Calculated properties

Hf2ZrTiS8 in P2/m, uniaxial strain ∥ [010]: +3% / PBE+D3(BJ) / mean atomic volume: 21.3 Å³/atom
LaY in R3m / AM05 / electronic density of states near the Fermi level (within about 0.2 eV): 1.559 states/eV per atom
InSbSeTe2, 2D sheet, biaxial strain ε_∥ = +6% / DFT (r2SCAN) / electron effective mass m*: 0.16 m₀
NbMo2N3 in P-3m1 / DFT (r2SCAN) / mean atomic volume: 10.3 Å³/atom
Pt2PdNiSi4 in Pm / DFT-PBE / mean atomic volume: 14.5 Å³/atom
HfTi3N4 in Cmmm / DFT-PBEsol / mean atomic volume: 9.9 Å³/atom
ordered Ge0.5Si2.5N4 in R-3m, at 9 gigapascals / GFN1-xTB (tight binding) / electron effective mass m*: 0.38 m₀
α-PbO2-type TiO2, -3% (010) biaxial strain / vdW-DF-cx / calculated minimum direct band gap: 2.623 eV; vs measured: unstrained TiO2 (anatase, I41/amd): smallest direct gap 3.98 eV (experiment quoted from earlier work)